First-principles data

Within r2SCAN meta-GGA, Zr5PtGa2 [I4/mcm] is found to have a nearest-neighbour spacing d(Ga–Ga) of 2.57 Å, a minimum Zr–Ga interatomic distance of 2.78 Å and a minimum Zr–Pt interatomic distance of 2.92 Å.
Pt2Y2Si [C2/c, monoclinic] was studied in r2SCAN meta-GGA, where its interband part of Im ε(ω) at a photon energy of 3 eV equals 9.3 and its interband part of Im ε(ω) at a photon energy of 5 eV equals 8.6.
Within HSE06 hybrid DFT, Ag2YTbSe4 [Cmm2, orthorhombic] (remark: 4f levels left out) is found to have a calculated smallest direct band-gap energy Eg,dir of 1.82 eV.
Within r2SCAN meta-GGA, Pd2P [Fm-3m, cubic] is found to have a reflectivity for light of wavelength 450 nm of 28 %, a reflectivity for light of wavelength 550 nm of 47 %, a reflectivity for light of wavelength 633 nm of 61 % and a reflectivity for light of wavelength 650 nm of 63 %.
NiSc5Te2 [Pbam, orthorhombic] was studied in r2SCAN meta-GGA, where its Vzz at the Ni nucleus equals 3.94 ×10²¹ V/m², its ηQ(Ni) equals 0.49, its modulus of the nickel nuclear quadrupole coupling e²Qq/h equals 15.4 MHz, its highest NQR transition frequency for Ni equals 8.01 MHz, its Vzz at the Te nucleus equals 2.94 ×10²¹ V/m² and its ηQ(Te) equals 0.89.
Within r2SCAN meta-GGA, Cs2Zn(N3)4 [Pca21] is found to have a Vzz at the Zn nucleus of -4.21 ×10²¹ V/m², a ηQ(Zn) of 0.93, a modulus of the zinc nuclear quadrupole coupling e²Qq/h of 12.4 MHz and a highest NQR transition frequency for Zn of 3.32 MHz.
monoclinic Bi5O7I was studied in HSE06 hybrid DFT, where its calculated smallest direct band-gap energy Eg,dir equals 3.82 eV, its calculated band gap with SOC equals 3.19 eV and its calculated lowest direct energy gap with spin–orbit effects equals 3.25 eV. In experiments on Bi5O7I (orthorhombic, Ibca), the band gap is 2.59 eV (powder, UV-Vis diffuse reflectance).
calcium perrhenate [P-3m1, trigonal] was studied in r2SCAN+rVV10, where its minimum Re–O interatomic distance equals 1.71 Å and its minimum Ca–O interatomic distance equals 2.33 Å.